Simulation summary

* CuMgInTe3 [C2221]: r2SCAN (remark: without LO-TO splitting) highest-frequency Γ mode without LO–TO splitting 275 cm⁻¹
* O8 Si1 Zr3 [I-42m, No. 121]: PBE0 (remark: without LO-TO splitting) highest-frequency Γ mode without LO–TO splitting 854 cm⁻¹
* O4 W1 Zr1 [I41/amd, No. 141]: r2SCAN+U (remark: without LO-TO splitting) highest-frequency Γ mode without LO–TO splitting 688 cm⁻¹
* Ag1 Er1 O8 W2 [C2/m, No. 12]: HSE06 (remark: without LO-TO splitting) highest-frequency Γ mode without LO–TO splitting 961 cm⁻¹
* wittichenite-type Cu3SbS3: r2SCAN+rVV10 (remark: without LO-TO splitting) highest-frequency Γ mode without LO–TO splitting 351 cm⁻¹
* Hf1 Mg1 O3 [R-3, No. 148]: PBE0 (remark: without LO-TO splitting) highest-frequency Γ mode without LO–TO splitting 676 cm⁻¹
* TaSbO4 [Pnna]: r2SCANh (remark: without LO-TO splitting) highest-frequency Γ mode without LO–TO splitting 956 cm⁻¹
* GeSiS4 [I-4]: r2SCANh (remark: without LO-TO splitting) highest-frequency Γ mode without LO–TO splitting 534 cm⁻¹
* MgSn(BO3)2 [R-3]: r2SCANh (remark: without LO-TO splitting) highest-frequency Γ mode without LO–TO splitting 1264 cm⁻¹
* BaLaAlO4 [P212121]: HSE06 (remark: without LO-TO splitting) highest-frequency Γ mode without LO–TO splitting 795 cm⁻¹
* ilmenite-type MgGeO3 [R-3, No. 148]: r2SCAN+U (remark: without LO-TO splitting) highest-frequency Γ mode without LO–TO splitting 714 cm⁻¹ [observed: highest zone-centre phonon 719 cm⁻¹ (powder, 293 K, Raman spectroscopy)]
* monoclinic SrCrO4: r2SCANh (remark: without LO-TO splitting) highest-frequency Γ mode without LO–TO splitting 992 cm⁻¹ [observed: highest zone-centre phonon 970 cm⁻¹ (single crystal, Raman spectroscopy)]
* Ga1 O3 Sc1 [P63cm, No. 185]: r2SCAN (remark: without LO-TO splitting) highest-frequency Γ mode without LO–TO splitting 718 cm⁻¹
* F4 Mg1 Pb1 [Cmc21, No. 36]: PBE0 (remark: without LO-TO splitting) highest-frequency Γ mode without LO–TO splitting 506 cm⁻¹
* Cs1 F1 I2 [P4/mmm, No. 123]: r2SCAN+rVV10 (remark: without LO-TO splitting) highest-frequency Γ mode without LO–TO splitting 201 cm⁻¹
* Ag2 O4 Si1 Zn1 [Pc, No. 7]: r2SCANh (remark: without LO-TO splitting) highest-frequency Γ mode without LO–TO splitting 944 cm⁻¹
* Ba5 Bi2 O2 [P4/mmm, No. 123]: r2SCAN (remark: without LO-TO splitting) highest-frequency Γ mode without LO–TO splitting 351 cm⁻¹
* BaZnF4 [Cmc21]: r2SCAN+rVV10 (remark: without LO-TO splitting) highest-frequency Γ mode without LO–TO splitting 499 cm⁻¹
* Y2Zr2O7 [Fd-3m]: r2SCAN (remark: without LO-TO splitting) highest-frequency Γ mode without LO–TO splitting 778 cm⁻¹
* O3 Sr1 Zn2 [Cmc21, No. 36]: r2SCANh (remark: without LO-TO splitting) highest-frequency Γ mode without LO–TO splitting 582 cm⁻¹
* InGa7As8 [F-43m]: r2SCAN (remark: without LO-TO splitting) highest-frequency Γ mode without LO–TO splitting 259 cm⁻¹
* Mo3 Ni2 O8 [P63mc, No. 186]: r2SCAN+U (remark: without LO-TO splitting) highest-frequency Γ mode without LO–TO splitting 837 cm⁻¹
* defect chalcopyrite HgGa2Te4: r2SCANh (remark: without LO-TO splitting) highest-frequency Γ mode without LO–TO splitting 217 cm⁻¹
* tetragonal LiYF4: r2SCAN0 (remark: without LO-TO splitting) highest-frequency Γ mode without LO–TO splitting 478 cm⁻¹ [observed: highest zone-centre phonon 447 cm⁻¹ (Raman)]
* thortveitite-type Ca2As2O7 [C2/m, No. 12]: HSE06 (remark: without LO-TO splitting) highest-frequency Γ mode without LO–TO splitting 958 cm⁻¹
* Ge1 O8 Ti3 [P2/m, No. 10]: r2SCANh (remark: without LO-TO splitting) highest-frequency Γ mode without LO–TO splitting 845 cm⁻¹
* geikielite (MgTiO3): r2SCANh (remark: without LO-TO splitting) highest-frequency Γ mode without LO–TO splitting 729 cm⁻¹ [observed: highest zone-centre phonon 714 cm⁻¹ (powder, 293 K, Raman spectroscopy)]
* Ge1 Li2 Mg1 Te4 [I-4, No. 82]: HSE06 (remark: without LO-TO splitting) highest-frequency Γ mode without LO–TO splitting 326 cm⁻¹
* K2 O5 Ti2 [C2/m, No. 12]: HSE06 (remark: without LO-TO splitting) highest-frequency Γ mode without LO–TO splitting 931 cm⁻¹
* Y2HfO5 [Pnma]: r2SCAN (remark: without LO-TO splitting) highest-frequency Γ mode without LO–TO splitting 669 cm⁻¹
* Li2ZnNb4O12 [P1]: r2SCAN (remark: without LO-TO splitting) highest-frequency Γ mode without LO–TO splitting 895 cm⁻¹
* Cu2 Ge1 Mg1 Se4 [I-42m, No. 121]: r2SCAN (remark: without LO-TO splitting) highest-frequency Γ mode without LO–TO splitting 290 cm⁻¹